[r2SCAN+U+rVV10] Al2Cu7O10 (P-1): B_0 = 121 GPa
[r²SCAN] Co3CuFe2NiTe (R-3m), (0001) surface plane: workfunction = 4.35 eV
[r2SCAN+D4] AsBiO4 (P2_1/m), (010) surface plane: surface energy γ = 0.53 J/m²
[r²SCAN] AlPt2Y (P6_3/mmc), (10-12) surface plane: surface energy γ = 1.48 J/m²
[r²SCAN] Cu2La4Te3 (C2/m), (20-3) surface plane: surface energy γ = 0.70 J/m²
[r2SCAN+rVV10] Tl2CS3 (C2/c), (10-1) surface: surface energy γ = 0.27 J/m²
[r²SCAN] CsNa2S4V (I-42m): density = 2.63 g/cm^3, decomposition energy (negative if stable) = 41 meV per atom, cohesive energy = 3.69 eV atom⁻¹
[r²SCAN] CsBa3Ni8Ge2As6 (P4/mmm): density = 6.40 g/cm^3, decomposition energy (negative if stable) = 39 meV per atom, cohesive energy = 4.06 eV atom⁻¹, electronic density of states at the Fermi level N(E_F) = 0.65 per eV per atom
[r²SCAN] Ta18N29 (Amm2): calculated energy gap = 0.00 eV
[GGA-PBEsol] HfNb3O6 (R-3): net magnetization = 0.00 μB per atom
[r2SCAN+rVV10] LiRuSbZn (F-43m): density = 8.12 g/cm^3, decomposition energy (negative if stable) = 191 meV per atom, cohesive energy = 3.37 eV atom⁻¹, electronic density of states at the Fermi level N(E_F) = 0.59 per eV per atom
[r²SCAN] Be2N4SiSn (Pc): B_0 = 197 GPa
[r²SCAN] CoNiSn3 (Pnnm), (100) surface plane (remark: on (100), S next to Sn, H to Ni): dissociation barrier of adsorbed H2S (r2SCAN) = 0.41 eV, H2S dissociation barrier starting from the gas-phase molecule at the r2SCAN level = 0.26 eV, E_FS(H2S dissociation, adjacent fragments, r²SCAN) = -0.57 eV, energy of the H2S dissociation transition state with the r2SCAN functional = 0.26 eV
[r²SCAN] Ta5Ge3B (P63/mcm): cell volume per atom = 15.1 A^3/atom
[r²SCAN] Mg2N5Zr3 (C2/m), (100) surface plane: workfunction = 2.48 eV
[r²SCAN] Ce4PdO9 (Fmmm): calculated energy gap = 1.19 eV
[r²SCAN] N7TlY7 (P4/mmm): weighted surface energy γ̄ (Wulff shape) = 0.47 J/m², fractional area of the dominant set of symmetry-equivalent faces on the Wulff polyhedron = 70 %, flatness of the Wulff polyhedron = 4.77, crystal elongation from the Wulff construction = 1, sphericity of the Wulff shape = 0.61, formation energy of a 5 nm nanoparticle = -1.652 eV atom⁻¹
[r2SCAN+rVV10] As4In4MgTe (P-3m1): formation energy = -0.36 eV atom⁻¹
[RPBE] Au6MgPd (Fm-3m), (111) surface plane, slab: large: H adsorption energy (RPBE) = 0.13 eV, energy of adsorption of CO (GGA-RPBE) = -0.83 eV, RPBE-calculated ΔE_ads(H) − ΔE_ads(CO) = 0.96 eV
[r2SCAN+rVV10] chalcopyrite-type P2SnZn: cell volume per atom = 22.4 A^3/atom
[r²SCAN] N10Pb2S3Sc14 (P-6m2): B_0 = 133 GPa
[HSE06, as a correction to r2SCAN+rVV10] Cs7SbTe2 (P2_1/m), (001) surface plane: ionization energy of the lowest-energy surface (HSE06) = 1.67 eV, E_vac − E_C (HSE06) = 0.62 eV
[r²SCAN] tetragonal spinel GeO4Zn2: net magnetization = 0.00 μB per atom
[r²SCAN] AsNb (P-6m2): cell volume per atom = 17.6 A^3/atom [expt.: AsNb (I41md): volume = 17.39 Å³/atom (diffraction)]
[r²SCAN] N17V16 (P1): cell volume per atom = 8.7 A^3/atom
[r2SCAN+U, scaled to measurement] CaF5LaOPb (P3m1), ion: Mn2+: photoluminescence (PL) emission energy of divalent manganese from r2SCAN with a Hubbard U correction = 2.37 eV
[r²SCAN] AlTi3O6 (R-3): formation energy = -3.12 eV atom⁻¹
[r²SCAN] Al3Lu2Os (P6_3/mmc), (10-12) surface plane: surface energy γ = 1.57 J/m²
[PBE0] Cs2O4Te (Pnma): net magnetization = 0.00 μB per atom
[r2SCAN+rVV10] Pr2Se2Te (I-42d): formation energy = -2.04 eV atom⁻¹
[HSE] K2VTe3O12 (R-3m): calculated energy gap = 2.46 eV
[r²SCAN] AlLiMgO3 (P3_112), (11-22) surface plane: ionisation energy = 5.47 eV